First-principles data

chalcostibite CuSbS₂, biaxially strained by -1% in the (001) plane
functional: DFT (r2SCAN)
mean atomic volume: 21 A^3/atom
lab value: unstrained CuSbS2 (Pnma): volume 20.70 Å³/atom (diffraction)